DFT results

Q: What does DFT (PBEsol) give for monoclinic InSn(010) surface (space group #12) (5.1 Å slab)?
A: The ⟨dNN⟩ is 3.176 Å, the slab thickness between the outermost nuclei is 3.238 Å and the shortest interatomic distance d_min is 3.030 Å.

Q: What does rev-vdW-DF2 give for Cr substituting for Pt in 1T-PtSe2 (space group P-3m1) (1 in 9)?
A: The mean density of states in a window of roughly ±0.4 eV centred on EF is 0.251 states/eV per atom, the near-EF spin polarization is 7.18 %, the total magnetic moment per cell is 2.866 μ_B and the largest atomic spin magnetic moment is 2.726 μ_B.

Q: What does AM05 give for orthorhombic CrCTe(100) surface (space group #31) (6.8 Å slab)?
A: The total magnetic moment per atom is 0.67 μ_B/atom.

Q: What does DFT (PBE) give for Ga4PAs2Sb (space group Cm)?
A: The shortest interatomic distance d_min is 2.391 Å.

Task: estimate the r2SCAN meta-GGA result for Bi-site Pb in a sheet of BiSbTe₃ (1 of 4 replaced).
Answer: work function Φ 5.21 eV

Q: What does DFT (PBE) give for rhombohedral InAlS₃ (space group #155)?
A: The bulk modulus K is 83 GPa.

Task: estimate the DFT (PBE) result for neutral interstitial B in hexagonal AlCu (space group #187) (36-atom cell, Cu-rich growth conditions).
Answer: defect formation energy 1.86 eV

Task: estimate the DFT (PBE) result for rhombohedral CoAl(101̄1) surface (space group #166) (4.7 Å slab).
Answer: total magnetic moment per atom 0.66 μ_B/atom

Q: What does DFT (PBE) give for orthorhombic ScAl₂InN₄ (space group #65) (remark: doubtful)?
A: The effective mass of electrons is 0.32 m₀.

Q: What does DFT-LDA give for wurtzite AlSb (remark: doubtful: it includes the strain energy of another functional's geometry)?
A: The E_f is -0.14 eV per atom.
Experiment gives AlSb (F-43m) a formation enthalpy of -50.4 kJ/mol.

Q: What does DFT (PBEsol) give for monoclinic Ga₄Al₂P₅N (space group #5)?
A: The bulk modulus K is 96 GPa.

Task: estimate the optB88-vdW result for a neutral Nb-site vacancy (site 2 of 2) in orthorhombic Nb₂WMoSe₈ (space group #25) (24 atoms per supercell, pure elements as reference) (remark: doubtful: it includes the strain energy of another functional's geometry).
Answer: defect formation energy 4.76 eV

Task: estimate the LAK result for In substituting for Zn in Mg2ZnO3 (space group C2/c) (1 in 6) (remark: doubtful: it includes the strain energy of another functional's geometry).
Answer: energy of substitution 2.81 eV

Task: estimate the DFT (PBE) result for LiNa2AgO2 (space group C2/c).
Answer: E_f -1.03 eV per atom

Q: What does PET-OMat-S (machine-learned potential) give for Pd-site Au (site 1 of 2) in tetragonal NaPd₃ (space group #139) (1 of 24 replaced)?
A: The energy of substitution is -0.40 eV.

Task: estimate the rSCAN result for a neutral O-site vacancy (3-fold site) in orthorhombic ordered Sn₀.₅Si₀.₅O₂ (space group #65) (in-plane biaxial strain of +0.8%, (001)-oriented ({001} in the tetragonal setting), supercell size 24 atoms, elemental reference states) (remark: doubtful: it includes the strain energy of another functional's geometry).
Answer: defect formation energy 4.26 eV

Task: estimate the RPBE result for a neutral Zr vacancy in ZrTiO4 (space group I-4m2) (under +1.6% of biaxial strain in the (001) plane, 30-atom cell).
Answer: total magnetic moment per cell 4 μ_B and largest atomic spin magnetic moment 1.266 μ_B

Q: What does PET-OMat-S (machine-learned potential) give for orthorhombic Ta₃CN₂(010) surface (space group #40) (13.5 Å slab)?
A: The surface formation energy is 3.01 J m-2.

Task: estimate the rev-vdW-DF2 result for hexagonal InGaBN₃ (space group #176).
Answer: E_f -0.27 eV per atom

Q: What does DFT (PBEsol) give for MnP-type PdSi(100) surface (8.4 Å slab)?
A: The mean density of states in a window of roughly ±0.2 eV centred on EF is 0.358 states/eV per atom.

Task: estimate the DFT (PBEsol) result for Mn-site Mg in Heusler MnFe₂Si (1 of 8 replaced).
Answer: mean density of states in a window of roughly ±0.4 eV centred on EF 0.732 states/eV per atom, near-EF spin polarization 75.61 %, total magnetic moment per cell 19 μ_B and largest atomic spin magnetic moment 2.533 μ_B

Task: estimate the vdW-DF-C09 result for monoclinic ordered Ge₀.₅Si₀.₅O₂(001) surface (space group #4) (7.0 Å slab) (remark: doubtful: it includes the strain energy of another functional's geometry).
Answer: surface formation energy 1.63 J m-2

Task: estimate the DFT (PBE) result for cubic WFe₂Al(110) surface (space group #225) (8.3 Å slab) (remark: not the ground state).
Answer: surface formation energy 2.42 J m-2

Q: What does DFT (PBEsol) give for cubic Zr₃TaC₄ (space group #221)?
A: The Debye temperature ΘD from the average sound velocity is 675.6 K.